Calculated properties

cubic Mg2Ge(111) surface, 3.7 Å thick by rSCAN → CBM depth below vacuum 2.71 eV
orthorhombic ordered Hf0.75Zr0.25O2 (Pmm2, no. 25), neutral point defect V_{O} (site 3 of 6), 24-atom supercell, referenced to the pure elements by MACE-MPA-0 (machine-learned potential) → ΔEf 5.80 eV
trigonal ZrV2N3(10-10) surface (P-3m1, no. 164), 5.2 Å thick by vdW-DF2 → D(E) averaged from about 0.2 eV below to about 0.2 eV above EF 0.510 states/eV per atom
Hf2TiVN4 (P2/m), Sn substituting for V, 1 in 4 by PBE → D(E) averaged from about 0.4 eV below to about 0.4 eV above EF 0.387 states/eV per atom, spin polarization near the Fermi level -1.15 %, net spin magnetic moment per cell 1.647 μ_B, highest spin moment of any atom 1.366 μ_B
CdTeMoO6 (P-421m), sheet, 1 layer by SCAN → CBM depth below vacuum 4.80 eV
Au2CuSn3 (Cmc21) by PET-OMat-S (machine-learned potential) → bulk elastic modulus 72 GPa
monoclinic NiAgAl2(010) surface (C2/m, no. 12), 4.3 Å thick by vdW-DF → computed energy band gap 0.00 eV
monoclinic Ga2NbSbO8 (Cm, no. 8), neutral point defect V_{Ga} (site 2 of 2), 36-atom supercell by r2SCAN → net spin magnetic moment per cell 3 μ_B, highest spin moment of any atom 0.827 μ_B
tetragonal Mo3B2(100) surface (P4/mbm, no. 127), 9.0 Å thick by PBE → vacuum work function 4.39 eV
YNbSe4 (P2/m), sheet, 1 layer by LDA → D(E) averaged from about 0.2 eV below to about 0.2 eV above EF 0.159 states/eV per atom
cubic MgLiSn(110) surface (F-43m, no. 216), 6.7 Å thick by AM05 → D(E) averaged from about 0.2 eV below to about 0.2 eV above EF 0.687 states/eV per atom
hexagonal ordered W0.5Mo0.5S2 (P-6m2, no. 187), neutral point defect V_{Mo}, in-plane strain: +3% biaxial, plane: (0001), cell size: 24 atoms, μi = μi(pure element) by PET-OMat-S+D3(BJ) (machine-learned potential) → ΔEf 6.56 eV
zinc-blende AlP (F-43m, no. 216), neutral point defect Cu_{i}, 54-atom supercell by r2SCAN → computed largest spacing between adjacent energy levels near the Fermi level 1.838 eV, computed E_LUMO − E_HOMO 0.000 eV [experimental value: undoped AlP (F-43m): band gap = 2.45 eV (300 K, indirect)]
monoclinic YTaO4 (P2_1, no. 4) by MACE-MPA-0 (machine-learned potential) → average volume per atom 12.3 Å3/atom [experimental value: YTaO4 (P2/c): volume = 12.21 Å³/atom (diffraction)]
Ru2NiAl3 (Cmmm), Au substituting for Ru, under +0.75% of biaxial strain in the (001) plane, 12.5% Au by PBEsol → D(E) averaged from about 0.4 eV below to about 0.4 eV above EF 0.255 states/eV per atom
SbVSe4 (P2/m), sheet, 1 layer by LDA → net spin moment 0.00 Bohr magnetons per atom
monoclinic Ta2NbP3 (C2, no. 5), point defect Ti_{Ta} (site 1 of 2), 1-in-10 replacement by r2SCAN → lattice parameter a 3.324 Å, b-axis length 17.26 Å, lattice parameter c 3.317 Å, avg. dopant–NN distance (6 neighbors) 2.521 Å, volumetric strain based on volume per atom -0.051 %
orthorhombic GeSe by PBE → computed direct band gap 0.901 eV [experimental value: smallest direct gap = 1.15 eV (single crystal, room-temperature absorption)]
FeB-type YPt(010) surface, 4.5 Å thick by r2SCAN+rVV10 → D(E) averaged from about 0.2 eV below to about 0.2 eV above EF 0.561 states/eV per atom
monoclinic HfSnTe3S (Pm, no. 6), 2D sheet, 2-layer by PBE+D3(BJ) → cleavage energy Ecl 0.38 J m⁻²
monoclinic TiRhCl6 (C2, no. 5) by LDA (remark: doubtful: the gap is so narrow that the bands may be crossed or inverted) → computed energy band gap 0.04 eV
triclinic In2Al3SbAs4 (P1, no. 1), neutral point defect Sb_{Al} (site 1 of 3), 30-atom supercell, referenced to the pure elements by PBE → ΔEf 1.95 eV
PbFCl-type BaFI(100) surface, 4.6 Å thick by HSE06@PBE → CBM depth below vacuum 2.04 eV
In2Ga2AlAs5 (Cm), Hg substituting for In (site 1 of 2), 1 in 6 by LDA (remark: doubtful: it includes the strain energy of another functional's geometry) → substitutional energy 0.98 eV
monoclinic SiC (C2/m, no. 12), point defect N_{C}, 1-in-14 replacement by PBE+D3(BJ) → lattice parameter a 3.771 Å, b-axis length 9.640 Å, lattice parameter c 3.124 Å, mean separation between the doped site and its nearest neighbour (NN) 1.373 Å, volumetric strain based on volume per atom -0.988 %
BaAu2PbO4 (C2/m), (010) surface, 3.8 Å film by r2SCAN → computed direct band gap 0.842 eV
monoclinic MgZn5S2Se3Te (Pm, no. 6) by MACE-MPA-0 (machine-learned potential) → polycrystalline shear wave velocity 2.208 km s⁻¹, Debye temperature from elastic constants 254.9 K
trigonal ordered Ta0.5Nb0.5N (P321, no. 150) by SCAN (remark: doubtful: it includes the strain energy of another functional's geometry) → energy relative to the composition-weighted average of TaN and NbN in their P-62m forms -2.816 meV per atom
ferroelectric NaNO2(010) surface, 10.8 Å thick by LDA → surface formation energy 0.53 J m⁻²
trigonal TiSn2S6 (P-3m1, no. 164), point defect Zr_{Sn}, 1-in-8 replacement by HSE06 → computed largest spacing between adjacent energy levels near the Fermi level 1.227 eV, computed E_LUMO − E_HOMO 1.227 eV
monoclinic ScAlIn2O6 (Cm, no. 8) by r2SCAN → D_calc 5.556 g/cm³, average nearest-neighbor distance ⟨dNN⟩ 1.981 Å, lattice parameter a 11.54 Å, b-axis length 3.154 Å, lattice parameter c 6.773 Å, conventional unit-cell parameter β 105.5 degrees
rhombohedral ordered Mg0.8Cd0.2Se(11-20) surface (R3m, no. 160), 6.4 Å thick by PET-MAD-S 1.6 (machine-learned potential) → surface formation energy 0.54 J m⁻²